Computed values

According to PBEsol, ZnIn2SnN4 (space group I-4, no. 82) has an arithmetic mean of the Voigt and Reuss shear moduli of 58.67 GPa, a Hill-averaged Young's modulus of 154.6 GPa, an elastic tensor component C11 of 185.1 GPa, an elastic tensor component C12 of 122.1 GPa, an elastic tensor component C13 of 119.5 GPa and an elastic tensor component C33 of 181.1 GPa.
At the PBEsol level, HfSnS2Se2 (space group Imm2) shows an arithmetic mean of the Voigt and Reuss shear moduli of 20.79 GPa, a Hill-averaged Young's modulus of 52.26 GPa, a Poisson's ratio (Hill) of 0.257, a polycrystalline longitudinal sound velocity of 3.284 km s⁻¹, an aggregate shear-wave velocity VS of 1.879 km s⁻¹ and a Debye temperature from elastic constants of 214.3 K.
At the SevenNet-0 (machine-learned potential) level, LiAlSe2O8 (space group C2/m, no. 12) shows an arithmetic mean of the Voigt and Reuss shear moduli of 30.19 GPa, a Hill-averaged Young's modulus of 70.59 GPa, a Poisson's ratio (Hill) of 0.169, a polycrystalline longitudinal sound velocity of 4.620 km s⁻¹, an aggregate shear-wave velocity VS of 2.916 km s⁻¹ and a Debye temperature from elastic constants of 412.0 K.
At the rigid-ion Morse (force field) level, Ca2ZnO3 (space group Cmc21, no. 36) shows an arithmetic mean of the Voigt and Reuss shear moduli of 24.52 GPa, a Hill-averaged Young's modulus of 67.92 GPa, a Poisson's ratio (Hill) of 0.385, a polycrystalline longitudinal sound velocity of 6.019 km s⁻¹, an aggregate shear-wave velocity VS of 2.602 km s⁻¹ and a Debye temperature from elastic constants of 356.5 K.
At the EAM (force field) level, TiTaMo6 (space group Amm2, no. 38) shows an arithmetic mean of the Voigt and Reuss shear moduli of 104.0 GPa, a Hill-averaged Young's modulus of 270.9 GPa, a Poisson's ratio (Hill) of 0.302, a polycrystalline longitudinal sound velocity of 5.939 km s⁻¹, an aggregate shear-wave velocity VS of 3.164 km s⁻¹ and a Debye temperature from elastic constants of 417.1 K.
At the PET-MAD-S 1.6 (machine-learned potential) level, IrRhZnGa (space group F-43m, no. 216) shows an arithmetic mean of the Voigt and Reuss shear moduli of 95.69 GPa, a Hill-averaged Young's modulus of 247.0 GPa, an elastic tensor component C11 of 312.5 GPa, an elastic tensor component C12 of 138.6 GPa, an elastic tensor component C44 of 102.0 GPa and a Poisson's ratio (Hill) of 0.291.
At the MACE-MPA-0 (machine-learned potential) level, TiZrGe (space group Ima2, no. 46) shows an arithmetic mean of the Voigt and Reuss shear moduli of 60.85 GPa, a Hill-averaged Young's modulus of 154.5 GPa, a Poisson's ratio (Hill) of 0.269, a polycrystalline longitudinal sound velocity of 5.473 km s⁻¹, an aggregate shear-wave velocity VS of 3.075 km s⁻¹ and a Debye temperature from elastic constants of 387.2 K.
At the PBEsol level, perovskite potassium magnesium fluoride shows an arithmetic mean of the Voigt and Reuss shear moduli of 46.99 GPa, a Hill-averaged Young's modulus of 116.0 GPa, an elastic tensor component C11 of 138.9 GPa, an elastic tensor component C12 of 39.66 GPa, an elastic tensor component C44 of 45.32 GPa and a maximum zone-centre phonon frequency ω_max of the modelled cell of 496.6 cm^-1. Experimentally, it has a shear modulus of 48.8 GPa, a C11 of 138.5 GPa (298 K, ultrasonic pulse superposition), a C12 of 44.1 GPa (298 K, ultrasonic pulse superposition) and a C44 of 50 GPa (298 K, ultrasonic pulse superposition).
According to PET-OMat-S+D3(BJ) (machine-learned potential), In5P4As (space group Imm2, no. 44) has an arithmetic mean of the Voigt and Reuss shear moduli of 29.48 GPa, a Hill-averaged Young's modulus of 76.30 GPa, a Poisson's ratio (Hill) of 0.294, an empirically predicted hardness HV of 4.451 GPa, a polycrystalline longitudinal sound velocity of 4.537 km s⁻¹ and an aggregate shear-wave velocity VS of 2.450 km s⁻¹.
According to PET-MAD-S 1.6+D3(BJ) (machine-learned potential), HgCd5S4Te2 (space group R3, no. 146) has an arithmetic mean of the Voigt and Reuss shear moduli of 13.72 GPa, a Hill-averaged Young's modulus of 37.75 GPa, an elastic tensor component C11 of 70.15 GPa, an elastic tensor component C12 of 42.08 GPa, an elastic tensor component C13 of 38.13 GPa and an elastic tensor component C33 of 79.33 GPa.
At the PET-MAD-S 1.6 (machine-learned potential) level, Sn2ZnN (space group C2/m, no. 12) shows an arithmetic mean of the Voigt and Reuss shear moduli of 17.05 GPa, a Hill-averaged Young's modulus of 47.09 GPa, a Poisson's ratio (Hill) of 0.381, a polycrystalline longitudinal sound velocity of 3.485 km s⁻¹, an aggregate shear-wave velocity VS of 1.527 km s⁻¹ and a Debye temperature from elastic constants of 195.9 K.
According to SevenNet-0 (machine-learned potential), Ti2ZnGa (space group P4/mmm, no. 123) has an arithmetic mean of the Voigt and Reuss shear moduli of 33.01 GPa, a Hill-averaged Young's modulus of 91.12 GPa, an elastic tensor component C11 of 142.3 GPa, an elastic tensor component C12 of 114.2 GPa, an elastic tensor component C13 of 111.7 GPa and an elastic tensor component C33 of 193.0 GPa.
At the EAM (force field) level, PtPd6Cu (space group Fm-3m, no. 225) shows an arithmetic mean of the Voigt and Reuss shear moduli of 56.84 GPa, a Hill-averaged Young's modulus of 154.7 GPa, an elastic tensor component C11 of 228.0 GPa, an elastic tensor component C12 of 163.5 GPa, an elastic tensor component C44 of 83.05 GPa and a Poisson's ratio (Hill) of 0.361.
At the GAM level, RbScGeCl6 (space group P312) shows an arithmetic mean of the Voigt and Reuss shear moduli of 5.62 GPa, a Hill-averaged Young's modulus of 15.16 GPa, an elastic tensor component C11 of 32.70 GPa, an elastic tensor component C12 of 21.96 GPa and an elastic tensor component C13 of 11.70 GPa.
According to PBEsol, Rb2AsPS4 (space group P1, no. 1) has an arithmetic mean of the Voigt and Reuss shear moduli of 5.48 GPa, a Hill-averaged Young's modulus of 14.33 GPa, a maximum zone-centre phonon frequency ω_max of the modelled cell of 538.1 cm^-1, an E_mix (ref. RbAsS2 and RbPS2, both Cc) of -1.955 meV/atom, a Poisson's ratio (Hill) of 0.308 and a polycrystalline longitudinal sound velocity of 2.681 km s⁻¹.
At the PBEsol level, SrPbAlNbO6 (space group F-43m, no. 216) shows an arithmetic mean of the Voigt and Reuss shear moduli of 103.7 GPa, a Hill-averaged Young's modulus of 261.6 GPa, a maximum zone-centre phonon frequency ω_max of the modelled cell of 821.2 cm^-1, a Poisson's ratio (Hill) of 0.262, a polycrystalline longitudinal sound velocity of 6.699 km s⁻¹ and an aggregate shear-wave velocity VS of 3.805 km s⁻¹.
According to rev-vdW-DF2, PtSe2Br6 (space group P-1, no. 2) has an arithmetic mean of the Voigt and Reuss shear moduli of 4.31 GPa, a Hill-averaged Young's modulus of 11.62 GPa and a Poisson's ratio (Hill) of 0.348.
At the PBEsol level, Pd5AgS (space group P4/mmm) shows an arithmetic mean of the Voigt and Reuss shear moduli of 48.19 GPa, a Hill-averaged Young's modulus of 132.3 GPa, an elastic tensor component C11 of 226.7 GPa, an elastic tensor component C12 of 167.6 GPa, an elastic tensor component C13 of 130.4 GPa and an elastic tensor component C33 of 252.7 GPa.
According to PET-OMAD-S (machine-learned potential), Mg6SSe5 (space group C2/m, no. 12) has an arithmetic mean of the Voigt and Reuss shear moduli of 43.38 GPa, a Hill-averaged Young's modulus of 106.5 GPa, a Poisson's ratio (Hill) of 0.227, a polycrystalline longitudinal sound velocity of 5.530 km s⁻¹, an aggregate shear-wave velocity VS of 3.286 km s⁻¹ and a Debye temperature from elastic constants of 400.9 K.
According to Hartree-Fock, BaSrCrTaO6 (space group F-43m, no. 216) (remark: not the ground state) has an arithmetic mean of the Voigt and Reuss shear moduli of 124.3 GPa, a Hill-averaged Young's modulus of 304.7 GPa, a maximum zone-centre phonon frequency ω_max of the modelled cell of 895.8 cm^-1, a largest local spin magnetic moment μ_spin of 2.754 Bohr magnetons, an E_mix (ref. Sr2CrTaO6 and Ba2CrTaO6, both I4/m) of 8.487 meV/atom and a Poisson's ratio (Hill) of 0.226.
According to PBEsol, NaLiCdO2 (space group C2/m, no. 12) has an arithmetic mean of the Voigt and Reuss shear moduli of 22.22 GPa, a Hill-averaged Young's modulus of 58.68 GPa, a Poisson's ratio (Hill) of 0.320, a polycrystalline longitudinal sound velocity of 4.334 km s⁻¹ and an aggregate shear-wave velocity VS of 2.229 km s⁻¹.
At the PET-OMAD-S (machine-learned potential) level, Ca2Pd2Si (space group Immm, no. 71) shows an arithmetic mean of the Voigt and Reuss shear moduli of 32.15 GPa, a Hill-averaged Young's modulus of 84.15 GPa, a Poisson's ratio (Hill) of 0.309, a polycrystalline longitudinal sound velocity of 4.699 km s⁻¹, an aggregate shear-wave velocity VS of 2.471 km s⁻¹ and a Debye temperature from elastic constants of 301.8 K.
At the PET-OMAD-S (machine-learned potential) level, TaAl (space group Cmmm) (remark: doubtful) shows an arithmetic mean of the Voigt and Reuss shear moduli of 53.10 GPa, a Hill-averaged Young's modulus of 143.3 GPa, a Poisson's ratio (Hill) of 0.350, a polycrystalline longitudinal sound velocity of 4.660 km s⁻¹, an aggregate shear-wave velocity VS of 2.240 km s⁻¹ and a Debye temperature from elastic constants of 295.6 K.
At the PBEsol level, Cu2CdGeS2Se2 (space group Fmm2) shows an arithmetic mean of the Voigt and Reuss shear moduli of 26.49 GPa, a Hill-averaged Young's modulus of 70.85 GPa, a Poisson's ratio (Hill) of 0.337, a polycrystalline longitudinal sound velocity of 4.512 km s⁻¹ and an aggregate shear-wave velocity VS of 2.235 km s⁻¹.